Computed values

| Crystal | Space group | System | Method | Remark | Result | expt. |
|---|---|---|---|---|---|---|
| AlPtW | #119 | Ge_Al (next to 6 Pt and 6 W), 1 of 8 replaced | DFT-PBEsol | - | density of states within about 0.4 eV of the Fermi level 0.484 states/eV per atom | - |
| beta1-potassium hexafluorouranate(IV) | - | (101̄0) facet, 11.3 Å slab | DFT-r2SCAN | - | net moment 0.2 μB per atom | - |
| Al₂Ga₆P₅Sb₃ | #160 | neutral Ga_Al (site 2 of 2), 48-atom supercell, referenced to the pure elements | TM | doubtful: it includes the strain energy of another functional's geometry | defect formation energy 0.0 eV | - |
| AlCo₂Ta | #225 | - | AM05 | - | density of states within about 0.4 eV of the Fermi level 0.629 states/eV per atom; spin polarisation near the Fermi level -4.07 %; largest spin moment on one atom 0.916 μB | ordered moment 0.75 μB (for Co) |
| YScTa2O8 | C2 | S substituting for O (site 4 of 4), 1 in 16 | MACE-MPA-0+D3(BJ) (machine-learned potential) | - | substitution energy 4.2 eV | - |
| (0 1 0)-oriented Hg₃Cd₂STe₄ surface | #8 | 4.5 Å slab | r2SCAN+D4 | - | ionization potential 5.5 eV | - |
| HfTa3Nb2N6 | P3m1 | neutral Nb vacancy (site 2 of 2), 48-atom cell | DFT-r2SCAN | - | density of states within about 0.4 eV of the Fermi level 0.264 states/eV per atom | - |
| Zn₃Hg₂CdSe₆ | #25 | neutral V_Hg (site 2 of 2), 24-atom supercell, referenced to the pure elements | DFT-PBEsol | - | defect formation energy 2.3 eV | - |